Compound & Space group & System & lab value & Functional & Result \\
\hline
MgCuO2 & No. 67 & - & - & r2SCAN & cell parameter a 6.006 angstrom; b 8.242 angstrom; lattice constant c 3.012 angstrom; calculated density 5.339 g/cc; mean nearest-neighbor separation 2.014 angstrom \\
BaCu2O3 & Cmmm & - & - & r2SCAN & cell parameter a 3.981 angstrom; b 11.59 angstrom; lattice constant c 3.888 angstrom; calculated density 5.786 g/cc; mean nearest-neighbor separation 2.032 angstrom; shortest bond length from Ba to its first coordination sphere 2.782 angstrom \\
orthorhombic inverse perovskite Ca$_{3}$SiO & No. 62 & at 4.5 GPa & Ca3SiO (Pnma): a = 6.666, b = 9.426, c = 6.676 Å (diffraction, on the paper's own axes) & HSE06 & cell parameter a 6.518 angstrom; b 9.222 angstrom; lattice constant c 6.538 angstrom; calculated density 2.777 g/cc; mean nearest-neighbor separation 2.464 angstrom; shortest bond length from Si to its first coordination sphere 3.066 angstrom \\
hexagonal CrN & No. 194 & under uniaxial strain of -3% in the [1$\bar{1}$00] direction & unstrained CrN (fcc, Fm-3m): density = 6.12 g/cm³ & r2SCAN & cell parameter a 2.632 angstrom; lattice constant c 10.33 angstrom; calculated density 6.947 g/cc; mean nearest-neighbor separation 1.984 angstrom; shortest bond length from Cr to its first coordination sphere 1.977 angstrom; maximum first-shell Cr–neighbour separation r$_{max}$ 2.021 angstrom \\
Li6UO6 & R-3m & +1% biaxial strain in the (0001) plane & unstrained Li6UO6 (R-3m): a = 8.338, c = 7.352 Å (diffraction) & r2SCAN & cell parameter a 8.451 angstrom; lattice constant c 7.315 angstrom; calculated density 4.136 g/cc; mean nearest-neighbor separation 1.960 angstrom; shortest bond length from O to its first coordination sphere 1.948 angstrom; maximum first-shell O–neighbour separation r$_{max}$ 2.097 angstrom \\
rhombohedral CuTcF$_{6}$ & No. 148 & biaxial ε$_{∥}$ = -0.75%, (0001) plane & - & r2SCAN & cell parameter a 4.881 angstrom; lattice constant c 13.99 angstrom; calculated density 4.753 g/cc; mean nearest-neighbor separation 1.929 angstrom; shortest bond length from F to its first coordination sphere 1.913 angstrom; maximum first-shell F–neighbour separation r$_{max}$ 2.041 angstrom \\
tetragonal In$_{2}$AgAsS$_{2}$ & No. 119 & - & - & r2SCAN & cell parameter a 4.172 angstrom; lattice constant c 17.85 angstrom; calculated density 5.096 g/cc; mean nearest-neighbor separation 2.542 angstrom \\
CaTiPb2O6 & P4mm & -0.75% biaxial strain in the (001) plane & - & r2SCAN & cell parameter a 3.876 angstrom; lattice constant c 9.419 angstrom; calculated density 7.021 g/cc; mean nearest-neighbor separation 2.068 angstrom; shortest bond length from Ti to its first coordination sphere 1.734 angstrom; maximum first-shell Ti–neighbour separation r$_{max}$ 1.734 angstrom \\